DFT results

HSE06, corrected for spin-orbit coupling predicts that Tl2TeBr6 (P4/mnc) has a calculated min. direct gap of 2.71 eV. When Tl2TeBr6 (P4/mnc) is measured, the optical gap is 2.06 eV (optical).
RPBE gives CsCl-type TmCd (Pm-3m) a vL of 3.19 km/s, a shear wave velocity of 1.74 km/s and a θD of 189 K.
DFT (PBE) gives AgBiP2Se6 (R-3) a ΔEf of -0.20 eV atom⁻¹.
optB86b-vdW gives V2CAs (P63/mmc) a unit cell dimension a of 3.095 Å and a lattice constant c of 11.322 Å. As measured, it has a = 3.111, c = 11.39 Å (293 K, powder XRD).